PbSn3Te4 (space group Pm-3m)
functional: HSE
average volume per atom: 32.7 Å³/atom

HfZr3Zn2 (space group P4mm)
functional: HSE
average volume per atom: 20.4 Å³/atom

Hg2Mg2S3Se (space group Pmm2)
functional: AM05
average volume per atom: 25.0 Å³/atom

La3ScS (space group Pm-3m)
functional: HSE
average volume per atom: 34.5 Å³/atom

Cd2Cu (space group Fm-3m)
functional: GGA-PBEsol
average volume per atom: 19.5 Å³/atom

AlGeHf2Si (space group Cm)
functional: HSE
average volume per atom: 17.2 Å³/atom

ilmenite-type MgGeO3 (space group R-3)
functional: GGA-PBEsol
average volume per atom: 9.8 Å³/atom
experiment: volume = 9.67 Å³/atom (diffraction)

AsGa2In3N4 (space group R3m)
functional: r2SCAN+SOC
average volume per atom: 16.0 Å³/atom

Ga2Mg6N (space group Fm-3m)
functional: AM05
average volume per atom: 17.6 Å³/atom

zircon-type LuPO4 (space group I41/amd), at 16 GPa
functional: PET-MAD-S 1.6+D3(BJ) (machine-learned potential)
average volume per atom: 10.4 Å³/atom
experiment: LuPO4 (I41/amd) at ambient pressure: volume = 11.45 Å³/atom (diffraction)

Al3Ca2Mg (space group R-3m)
functional: r2SCAN+D3(BJ)-ATM
average volume per atom: 22.3 Å³/atom

TiWRhGa (space group Imm2)
functional: r²SCAN
average volume per atom: 14.8 Å³/atom

BHfSTi (space group P6_3mc)
functional: r²SCAN
average volume per atom: 14.6 Å³/atom

AgCdI3 (space group C2/m)
functional: rVV10
average volume per atom: 35.7 Å³/atom

Cd4SSeTe2 (space group R3m)
functional: PET-MAD-S 1.6 (machine-learned potential)
average volume per atom: 31.0 Å³/atom

ordered MgS0.5Se0.5 (space group I-42d)
functional: PET-OMat-S (machine-learned potential)
average volume per atom: 25.0 Å³/atom

Be6S5O (space group P31m)
functional: GGA-PBEsol
average volume per atom: 12.7 Å³/atom

In3Zr (space group I4/mmm), (001) biaxial strain, ε = -1.2%
functional: HSE
average volume per atom: 21.9 Å³/atom

Cu2MgSc (space group P4/mmm)
functional: PET-OMat-S (machine-learned potential)
average volume per atom: 16.6 Å³/atom

C4HfNbTi2 (space group Pmm2)
functional: PET-OMAD-S (machine-learned potential)
average volume per atom: 10.8 Å³/atom

Cu2InO6Sb (space group R3)
functional: r²SCAN
average volume per atom: 11.2 Å³/atom

BPSi2 (space group I-42d)
functional: PET-OMAD-S (machine-learned potential)
average volume per atom: 15.0 Å³/atom

hexagonal GePd2 (space group P-62m)
functional: vdW-DF-cx
average volume per atom: 15.0 Å³/atom

AlB2GaN4 (space group Cm), (100) biaxial strain, ε = -0.8%
functional: r²SCAN
average volume per atom: 8.2 Å³/atom